* LaTaTe in P4/nmm, at p = 4 GPa: r²SCAN atomic volume 28.1 Å3/atom
* Ga4P in P-43m: LDA atomic volume 19.3 Å3/atom
* ordered PbZr$_{0.5}$Ti$_{0.5}$O$_{3}$ in Pmm2, at p = 10 GPa: PET-OMat-S (machine-learned potential) atomic volume 13.1 Å3/atom
* ilmenite LiNbO$_{3}$: MACE-MPA-0 (machine-learned potential) atomic volume 11.7 Å3/atom; vs expt.: volume 11.26 Å³/atom (diffraction)
* ordered CsGeBr$_{1.5}$I$_{1.5}$ in Pmmm: PET-OMat-S (machine-learned potential) atomic volume 39.6 Å3/atom
* ahrensite (Fe$_{2}$SiO$_{4}$): PBEsol atomic volume 9.7 Å3/atom; vs expt.: volume 9.98 Å³/atom (293 K, diffraction)
* ordered In$_{0.125}$Ga$_{0.75}$Sc$_{0.125}$N in P-42m: PBE atomic volume 12.6 Å3/atom
* double perovskite Cs2AgInF6 in Fm-3m: MACE-MPA-0+D3(BJ) (machine-learned potential) atomic volume 19.3 Å3/atom
* zinc-blende AlP: PBE+D3(BJ) atomic volume 20.4 Å3/atom
* TlScTe$_{2}$ in R-3m: PET-OMat-S (machine-learned potential) atomic volume 32.2 Å3/atom
* AlB$_{3}$N$_{2}$P$_{2}$ in P3m1: GFN1-xTB (tight binding) atomic volume 10.5 Å3/atom
* FePtB$_{2}$ in Pmc2$_{1}$: PBEsol atomic volume 9.1 Å3/atom
* cubic CaSnO$_{3}$, at p = 4 GPa: PBEsol atomic volume 12.8 Å3/atom; vs expt.: CaSnO3 (Pm-3m) at ambient pressure: volume 10.97 Å³/atom (diffraction)
* half-Heusler YNiBi in F-43m: PBE atomic volume 23.0 Å3/atom
* Mo2Re2SSe7 in P3m1, at 2 GPa: rev-vdW-DF2 atomic volume 19.1 Å3/atom
* Hf$_{2}$Si$_{3}$C$_{5}$ in R3m: PET-OMat-S (machine-learned potential) atomic volume 12.8 Å3/atom